According to PBE, Ti3Co3Ge2Si (P-62m) has a near-Fermi-level density of states (DOS, window half-width ≈ 0.2 eV) of 0.845 states/eV per atom and a largest local magnetic moment (spin contribution) of 0.000 μ_B. According to r2SCAN, SnGe2SiO8 (Imm2) (at 12 GPa) has a lattice parameter a of 6.135 Å, a b-axis lattice constant of 6.241 Å, a c of 5.783 Å, a crystallographic density Dx of 6.300 g/cc, a mean nearest-neighbour (NN) spacing of 1.818 Å and a shortest bond length from Si to its first coordination sphere of 1.765 Å. At the PBEsol level, Al3NPSb (Cm) (+1% uniaxial strain along [100]) shows a volume per atom of 18.4 Å³/atom. According to GFN1-xTB (tight binding), aluminum phosphide (P-6m2) has a volume per atom of 18.2 Å³/atom. At the MACE-MPA-0 (machine-learned potential) level, HfZr2CN2 (I4mm) (+1.6% biaxial strain in the (001) plane) shows an elastic strain energy of 10.55 meV/atom and an average in-plane normal stress (+ tensile, − compressive) of 8.330 GPa. At the LDA level, WMoSeTe3 (Pm) (+2% biaxial strain in the (001) plane) shows a near-Fermi-level density of states (DOS, window half-width ≈ 0.4 eV) of 0.362 states/eV per atom. According to PET-OMat-S (machine-learned potential), chalcopyrite AgInSe2 (I-42d) (-2% biaxial strain in the (001) plane) has a volume per atom of 28.6 Å³/atom. Experimentally, unstrained AgInSe2 (I-42d) has a volume of 27.00 Å³/atom (diffraction). At the PBEsol level, Cd6PAs3 (R-3m) shows a lattice parameter a of 8.789 Å, a c of 11.07 Å, a crystallographic density Dx of 6.256 g/cc and a mean nearest-neighbour (NN) spacing of 2.675 Å. At the LDA level, NaCuO (P4/mmm) (remark: doubtful) shows a hole effective mass mh* harmonically averaged over directions of 1.918 m_0. At the PBEsol level, ScTlS2 (P63/mmc) shows a hole effective mass mh* harmonically averaged over directions of 0.304 m_0. According to PET-OMat-S+D3(BJ) (machine-learned potential), PbSn3O4H6 (Fm-3m) (at 12 GPa) has a volume per atom of 10.0 Å³/atom. According to r2SCAN, BaMnGe (P4/nmm) has a net magnetization of 0.00 μ_B/atom. According to AM05, Hf3Mo3CN5 (P3m1) (on the lattice of Ti3Mo3CN5) has a near-Fermi-level density of states (DOS, window half-width ≈ 0.4 eV) of 0.388 states/eV per atom. According to PET-OMAD-S (machine-learned potential), HfTi3O8 (Cmmm) (+2% uniaxial strain along [100]) has an elastic strain energy of 4.929 meV/atom and a uniaxial stress σ (positive in tension) of 7.150 GPa. At the PBEsol level, t-zirconia (-0.5% biaxial strain in the (001) plane) shows a lattice parameter a of 3.569 Å, a c of 5.188 Å, a crystallographic density Dx of 6.193 g/cc, a mean nearest-neighbour (NN) spacing of 2.072 Å, a shortest bond length from O to its first coordination sphere of 2.072 Å and a maximum first-shell bond length around oxygen of 2.072 Å. Experimentally, unstrained ZrO2 (tetragonal, P42/nmc) has a = 5.11 Å (face-centred fluorite-type cell) and a density of 6.1 g/cm³. According to CHGNet 0.3.0 (machine-learned potential), GeSi7C8 (P3m1) (+2.25% shear strain between [1-100] and [0001]) has an elastic strain energy of 0.738 meV/atom and a σ_shear of 1.070 GPa. At the PBE level, Sc2Co12P7 (P-6) shows a lattice parameter a of 8.921 Å and a c of 3.517 Å. When it is measured, a = 8.973, c = 3.531 Å (X-ray diffraction). At the SevenNet-l3i5 (machine-learned potential) level, LuScTa2O8 (P2) shows a lowest zone-center optical phonon frequency (negative if imaginary) of 97.78 1/cm. At the PBEsol level, PbGaGeH (P3m1) (remark: doubtful) shows a mean nearest-neighbour (NN) spacing of 2.133 Å. At the GW (G0W0@PBE) level, rock-salt BaTe (Fm-3m) shows a computed band-gap energy of 2.49 eV. At the PET-MAD-S 1.6 (machine-learned potential) level, ZrVSi2 (Pmmm) shows a bulk modulus K of 129 GPa. According to PET-OMat-S (machine-learned potential), Y2ScAlN4 (R-3m) (+1.5% biaxial strain in the (10-10) plane, other dimensions held) has an elastic strain energy of 7.002 meV/atom and an average in-plane normal stress (+ tensile, − compressive) of 5.886 GPa. According to PBEsol, Ag2ZnSnTe4 (I-42m) (-4.5% uniaxial strain along [001]) has a lattice parameter a of 6.355 Å, a c of 12.19 Å, a crystallographic density Dx of 6.138 g/cc, a mean nearest-neighbour (NN) spacing of 2.685 Å, a shortest bond length from Ag to its first coordination sphere of 2.704 Å and a maximum first-shell bond length around silver of 2.704 Å. According to PBE+U, CoV2P4O14 (P-1) has a lattice parameter a of 4.880 Å, a b-axis lattice constant of 6.968 Å and a c of 7.819 Å.